Computed values

Formula & Symmetry & Case & Theory & Calculated E$_{g}$^dir [eV] & experiment \\
\hline
half-Heusler NiSbSc & - & P = 2.5 GPa & HSE06 & 1.663 & - \\
stishovite (SiO2) & P42/mnm & at 4 GPa & HSE06@PBE & 7.763 & SiO2 (P42/mnm) at ambient pressure: optical gap = 8.75 eV (single crystal, 290 K, optical absorption threshold) \\